## CsCoS2 (Immm)
DFT (r2SCAN) results
volume: 29 Å³ per atom

## SmPd₂In (Fm3̄m, cubic)
DFT (PBE) results
volume: 20 Å³ per atom

## K₃LuBr₆ (R3, rhombohedral)
r2SCAN0 results
volume: 37 Å³ per atom

## V2N (Pnnm)
DFT (r2SCAN) results
volume: 10 Å³ per atom

## ScNi (Pm-3m)
DFT (r2SCAN) results
volume: 16 Å³ per atom
measured: volume = 15.94 Å³/atom (diffraction)

## NaMnInS₃ (R3m, rhombohedral)
DFT (r2SCAN) results
volume: 21 Å³ per atom

## PdICl (P1̄, triclinic)
r2SCAN+rVV10 results
volume: 28 Å³ per atom

## RbVTe2 (P-3m1)
DFT (PBE) results
volume: 32 Å³ per atom

## PtSe2Br6 (P-1)
rev-vdW-DF2 results
volume: 31 Å³ per atom

## CaCuP (P63/mmc)
DFT (PBE) results
volume: 19 Å³ per atom

## CsAg₂F₆ (I422, tetragonal)
DFT (r2SCAN) results
volume: 18 Å³ per atom

## LuTa2B6 (P6/mmm)
DFT (r2SCAN) results
volume: 10 Å³ per atom